First-principles data

Q: What does HSE06 give for a neutral Ti vacancy in Ta3TiV2C6 (space group P3m1) (48-atom cell)?
A: The mean density of states in a window of roughly ±0.4 eV centred on E_F is 0.248 states/eV per atom.

Task: estimate the r2SCAN result for W₇Cr₆(101̄1) surface (space group R3̄m) (12.4 Å thick).
Answer: mean nearest-neighbor separation 2.462 angstrom, film thickness (nucleus to nucleus) 11.36 angstrom and minimum distance between any two atoms 2.195 angstrom

Q: What does HSE06 give for Hf substituting for Zr in L12 ZrRh3 (space group Pm-3m) (1 in 8)?
A: The mean density of states in a window of roughly ±0.4 eV centred on E_F is 0.585 states/eV per atom.

Q: What does r2SCAN give for Ga substituting for Cd (site 1 of 2) in MgCdTe2 (space group P1) (1 in 8) (remark: doubtful: the moment doesn't fit the electron count, so bands are partly filled on this k-mesh)?
A: The cell spin magnetic moment is 0.836 Bohr magnetons and the maximum local spin moment is 0.206 Bohr magnetons.

Q: What does PBEsol+DMFT give for RuIr₂Co (space group I4/mmm)?
A: The largest local d moment surviving at long times in the paramagnet is 0.390 Bohr magnetons, the maximum equal-time d-shell moment is 1.561 Bohr magnetons and the mass enhancement m*/m is 1.310.

Task: estimate the HSE06 result for Bi replacing Ti (BiTi) in tetragonal Mg₂TiO₄ (sublattice concentration 1/4).
Answer: calculated widest gap in the density of states around E_F 2.403 eV and calculated gap between the highest occupied and lowest unoccupied levels 0.000 eV

Q: What does HSE06 give for MgCuP (space group P4/nmm)?
A: The calculated E_g is 0.66 eV.

Q: What does r2SCAN give for neutral antisite Na on the At sublattice (NaAt) in Cs₂NaLuAt₆ (space group Fm3̄m) (30 atoms/cell)?
A: The average displacement of first-nearest-neighbor atoms away from the defect site is 0.144 angstrom and the largest displacement of a host atom is 0.337 angstrom.

Task: estimate the r2SCAN result for Mg replacing Ag (MgAg) in Au₆Ag₂Zn₃ (space group C2/m) (sublattice concentration 1/6) (remark: doubtful: the k-mesh, or the interpolation on it, may be too coarse).
Answer: cell length a 9.501 angstrom, lattice parameter b 3.738 angstrom and unit cell dimension c 10.62 angstrom

Q: What does RPA@r2SCAN give for NaLiO₂ (space group Cmcm) (remark: doubtful: it includes the strain energy of another functional's geometry)?
A: The enthalpy of mixing ΔH_mix from the P63/mmc end members LiO and NaO is 99.70 meV per atom.

Q: What does r2SCAN+SOC give for Y₄BiTe₃(100) surface (space group I4/mmm) (15.3 Å thick) (remark: doubtful: it includes the strain energy of another functional's geometry)?
A: The surface energy per unit area is 0.40 J/m².

Task: estimate the r2SCAN+rVV10 result for a neutral F interstitial defect (Fᵢ) in K₃Ta₂NbO₉ (space group Cmmm) (30-atom cell, chemical potentials of the pure elements) (remark: doubtful: the cell isn't fully relaxed).
Answer: formation energy E_f 0.77 eV

Q: What does HSE06 give for 1T-HfSe2 (space group P-3m1)?
A: The calculated widest gap in the density of states around E_F is 1.195 eV and the calculated gap between the highest occupied and lowest unoccupied levels is 1.195 eV.
When it is measured, the band gap is 1.1 eV.

Q: What does optB86b-vdW give for ZrMnP (space group Pnma)?
A: The mean density of states in a window of roughly ±0.4 eV centred on E_F is 0.560 states/eV per atom, the spin polarization near E_F is -21.94 % and the maximum local spin moment is 1.870 Bohr magnetons.

Task: estimate the r2SCAN+SOC result for BaCu(112̄0) surface (space group R3̄m) (4.4 Å thick).
Answer: workfunction 2.45 eV
Experimentally, BaCu (P63/mmc) has a work function of 2.5 eV.

Task: estimate the r2SCAN-L result for PtSi₂ (space group Pnnm).
Answer: mean density of states in a window of roughly ±0.4 eV centred on E_F 0.344 states/eV per atom

Task: estimate the r2SCAN result for O substituting for P (site 1 of 3) in In7N2P3As2 (space group P1) (1 in 6).
Answer: calculated gap between the highest occupied and lowest unoccupied levels 0.000 eV

Q: What does PBEsol give for W substituting for Ta (next to 12 Co and 4 Ta) in TiTa3Co8 (space group P-4m2) (1 in 6)?
A: The substitutional energy is 0.74 eV.

Q: What does HSE06 give for HfZrGe2O8 (space group Pm)?
A: The calculated widest gap in the density of states around E_F is 3.902 eV and the calculated gap between the highest occupied and lowest unoccupied levels is 3.902 eV.

Q: What does LC-ωPBE give for neutral antisite As on the In sublattice (AsIn) (site 1 of 3) in In₅Al₂As₇ (space group I4̄m2) (28 atoms/cell)?
A: The calculated widest gap in the density of states around E_F is 4.020 eV and the calculated gap between the highest occupied and lowest unoccupied levels is 4.020 eV.

Task: estimate the r2SCAN result for Si replacing Pt (SiPt) in Pt₃Al (space group Pm3̄m) (dopant: Si, 4.17%).
Answer: mean density of states in a window of roughly ±0.4 eV centred on E_F 0.393 states/eV per atom

Q: What does SevenNet-0 (machine-learned potential) give for In replacing Cd (InCd) in CdZn₃Se₂Te₂ (space group P3m1) (sublattice concentration 1/4)?
A: The substitutional energy is 0.05 eV.

Task: estimate the LDA result for Ti₂InN (space group R3m).
Answer: calculated E_g 0.00 eV
As measured, Ti2InN (Cr2AlC type, P63/mmc) has a band gap of 0 eV (a metal, no gap).

Q: What does PBEsol give for Cl replacing Br (ClBr) in RbMgSbBr₆ (space group P312) (dopant: Cl, 5.56%)?
A: The calculated widest gap in the density of states around E_F is 3.016 eV and the calculated gap between the highest occupied and lowest unoccupied levels is 3.016 eV.

Task: estimate the SevenNet-0+D3(BJ) (machine-learned potential) result for the (100) surface of Li2MnTeO6 (space group C2) (7.1 Å film).
Answer: surface energy per unit area 1.28 J/m²

Q: What does r2SCAN give for Ta₃W₅ (space group R32)?
A: The density is 17.93 g/cc, the mean nearest-neighbor separation is 2.640 angstrom, the cell length a is 7.259 angstrom, the unit cell dimension c is 8.901 angstrom, the average distance from W to its 12 nearest neighbors is 2.918 angstrom and the average distance from Ta to its 12 nearest neighbors is 2.953 angstrom.

Task: estimate the r2SCAN+rVV10 result for Sn incorporated on the Re sublattice in ReSTe (space group F-43m) (1 in 16) (remark: doubtful: the moment doesn't fit the electron count, so bands are partly filled on this k-mesh).
Answer: calculated gap between the highest occupied and lowest unoccupied levels 0.000 eV

Q: What does HSE06 give for Cs₄CdZnPb₂ (space group C2/m)?
A: The calculated widest gap in the density of states around E_F is 0.678 eV and the calculated gap between the highest occupied and lowest unoccupied levels is 0.678 eV.

Q: What does r2SCAN give for Nb₆Mo₅Ru (space group Immm)?
A: The calculated E_g is 0.00 eV.

Q: What does PBEsol give for Sc₂RhPd(110) surface (space group P4/mmm) (9.0 Å thick)?
A: The workfunction is 3.89 eV.

Task: estimate the r2SCAN+SOC result for Sb replacing Te (SbTe) (site 2 of 2) in Ta₂MoSe₄Te₂ (space group P3m1) (sublattice concentration 1/8) (remark: doubtful: the cells may differ in a second way, such as a distortion that only some of them made, so their differences needn't come from the stated change).
Answer: mean density of states in a window of roughly ±0.4 eV centred on E_F 0.528 states/eV per atom

Task: estimate the PBEsol result for a neutral F interstitial defect (Fᵢ) in MoO₃ (space group Pnna) (32 atoms/cell) (remark: doubtful).
Answer: cell spin magnetic moment 0.323 Bohr magnetons and maximum local spin moment 0.037 Bohr magnetons